DFT (PBEsol) run on As2Se3, neutral As-site vacancy (V_As) in a sheet, 30-atom host supercell, As-rich regime finished: formation energy = 1.28 eV
revPBE run on TiPtSi in F-43m, (110)-oriented surface, 4.2 Å thick film (remark: doubtful: it includes the strain energy of another functional's geometry) finished: surface energy γ = 1.83 J/m2
DFT (PBEsol) run on TaWMo2 in Fm-3m, neutral Mo-on-Ta antisite defect (Mo_Ta), 32-site supercell, all Δμ = 0 relative to the elemental phases (remark: doubtful) finished: formation energy = 0.35 eV
DFT (PBEsol) run on Na2CdSn in P6_3/mmc finished: cell length a = 4.964 Å, cell parameter along the c axis = 10.01 Å [experimental value: a = 4.99, c = 10.111 Å (X-ray diffraction)]
HSE06 hybrid DFT run on BaSrZrMnO6 in Pmmm (remark: not the ground state) finished: largest on-site spin moment = 2.670 Bohr magnetons
DFT (PBEsol) run on rocksalt TaC in Fm-3m, O on the C site (O_C), 1 out of 16 (remark: doubtful) finished: energy of substitution = -2.35 eV
r2SCAN+rVV10 run on B3 AlAs, (110)-oriented surface, 10.1 Å thick film finished: ionization energy = 5.64 eV [experimental value: AlAs (F-43m): ionisation energy = 6 eV]
HSE06 hybrid DFT run on ordered Sn0.125Ge0.25Si0.625 in R3m, neutral Sn-site vacancy (V_Sn), 32-atom simulation cell finished: computed highest occupied to lowest unoccupied eigenvalue gap = 0.000 eV